First-principles data

Calculations on In2AsSb (R3m) with DFT (PBEsol) yield a volume of 31.4 Å³/atom.
Calculations on Ti4CdSb (P-6m2) with mBEEF yield a volume of 17.7 Å³/atom.
With DFT-LDA, we obtain for η-AuSn4 (Ccce) (+3% uniaxial strain along [010], other dimensions held) a calculated band gap of 0.00 eV.
Calculations on Hf6AlGaP (P-6) with r2SCAN+D3(BJ) yield a density of states within about 0.2 eV of the Fermi level of 0.533 states/eV per atom.
Calculations on Fr2KScCl6 (Fm-3m) with SCAN (remark: doubtful) yield a mean electron mass of 2.58 m_e.
Calculations on rhombohedral VFe5Al2 (R-3m) with r2SCAN meta-GGA (remark: doubtful: the cell isn't fully relaxed) yield a density of states within about 0.2 eV of the Fermi level of 0.896 states/eV per atom, a spin polarisation near the Fermi level of -39.69 % and a largest spin moment on one atom of 2.628 μB.
Calculations on hexagonal CoNi3 (P-6m2) (+1.5% equibiaxial strain in (0001)) with r2SCAN+rVV10 yield a net moment of 1.03 μB/atom. Experiment gives unstrained Co0.25Ni0.75 (alloy, Fm-3m) a saturation moment per atom of 0.89 μB.
With vdW-DF3-opt2, we obtain for cubic Rh2TiGe (Fm-3m) an energy of formation of -0.67 eV/atom.
With DFT (PBEsol), we obtain for rhombohedral RuYF6 (R-3m) a density of states within about 0.2 eV of the Fermi level of 0.862 states/eV per atom, a spin polarisation near the Fermi level of -99.81 % and a largest spin moment on one atom of 0.679 μB.
Calculations on KYCoCl6 (P312) with PET-OMat-S (machine-learned potential) yield an energy of formation of -1.85 eV/atom.
Calculations on Fe2Rh5Pt (I4/mmm) (+3% biaxial strain in the (001) plane) with r2SCAN meta-GGA yield a net moment of 1.06 μB/atom.
With TASK, we obtain for Ba3MoS6 (C2/m) (remark: doubtful) a hole mass (harmonic mean over directions) of 0.966 m_e.
Calculations on MnFeSi2 (P4/mmm) with DFT (PBEsol) yield an elastic Debye temperature of 655.2 K.
With DFT (PBEsol), we obtain for tetragonal MnAuPd (I4mm) (remark: not the ground state; without LO-TO splitting) a top optical phonon of 206 cm-1.
Calculations on tetragonal ScTiCu4In2 (P4/mmm) (P4/mmm site ordering, fraction of unlike pairs = 100%) with r2SCAN meta-GGA yield a volume of 15.5 Å³/atom.
With HSE06+D3, we obtain for Hf2PdS6 (P-1) a density of 5.756 g/cm³, a mean distance to the nearest neighbour of 2.317 Å, a lattice constant a of 3.405 Å, a lattice constant b of 6.059 Å, a lattice constant c of 9.855 Å and a mean distance from the Hf site to its 7 nearest neighbours of 2.595 Å.
With DFT (PBEsol), we obtain for cubic Cs3YF6 (Fm-3m) a density of 4.159 g/cm³, a mean distance to the nearest neighbour of 2.488 Å, a lattice constant a of 9.867 Å and a mean distance from the Y site to its 6 nearest neighbours of 2.156 Å.
With r2SCAN meta-GGA, we obtain for rhombohedral Rb2ZrI3Br3 (R-3m) a volume of 40.3 Å³/atom.
Calculations on monoclinic Co2Pt2PdMn2Ni (C2/m) with DFT (PBEsol) yield a net moment of 1.39 μB/atom.
Calculations on tetragonal Rh4CoAl5 (P4/mmm) with DFT (PBEsol) yield a transverse speed of sound in a polycrystal of 3.814 km/s and an elastic Debye temperature of 540.4 K.
With TASK, we obtain for GeF4 (C2/c) a calculated band gap of 8.46 eV.
Calculations on Ga3AlP2As2 (Fmm2) (+1% biaxial strain in the (100) plane) with GFN1-xTB (tight binding) yield an energy relative to the unstrained cell of 1.806 meV/atom and a mean in-plane stress, positive in tension of 1.267 GPa.
Calculations on tetragonal Sc3Co2Zn (P4/mmm) with PET-OMat-S (machine-learned potential) yield a lowest optical phonon at the zone centre (negative if imaginary) of 95.05 cm⁻¹.
With DD-RSH-CAM, we obtain for LiAgWO4 (I-4) a calculated band gap of 6.11 eV.
Calculations on TaTiV2Pd12 (I4/mmm) with r2SCAN meta-GGA (remark: doubtful: the average over energy may be far from the value at the Fermi level itself, and can even change the other way) yield a spin polarisation near the Fermi level of 67.83 %.
With r2SCAN+SOC, we obtain for trigonal Ti5Mo4 (P-3m1) (-1.2% equibiaxial strain in (10-10)) a density of states within about 0.2 eV of the Fermi level of 1.075 states/eV per atom.
With DFT (PBEsol), we obtain for LaGa2 (Fd-3m) a volume of 20.9 Å³/atom. Experimentally, LaGa2 (P6/mmm) has a volume of 23.72 Å³/atom (293 K, diffraction).
With DFT-LDA, we obtain for In3AlN3As (Pm) (-2.4% biaxial strain in the (100) plane) a calculated band gap of 0.00 eV.
Calculations on Zr2SiC (P63/mmc) with MACE-MPA-0 (machine-learned potential) yield an elastic constant C44 of 114.1 GPa, a Poisson's ratio (Hill average) of 0.228, a longitudinal speed of sound in a polycrystal of 6.851 km/s, a transverse speed of sound in a polycrystal of 4.068 km/s and an elastic Debye temperature of 530.2 K.
Calculations on Cu2InGa4 (C2/m) (+3% biaxial strain in the (100) plane, other dimensions held) with SOGGA yield a density of states within about 0.2 eV of the Fermi level of 0.368 states/eV per atom and a mean in-plane stress, positive in tension of 4.230 GPa.
With HSE12s, we obtain for tetragonal Pb4SSe2Te (I-42m) a volume of 40.7 Å³/atom.
With rVV10, we obtain for monoclinic C10H2I2O2S2 (P21/c) (at 4.5 GPa) (remark: without LO-TO splitting) a top optical phonon of 3146 cm-1.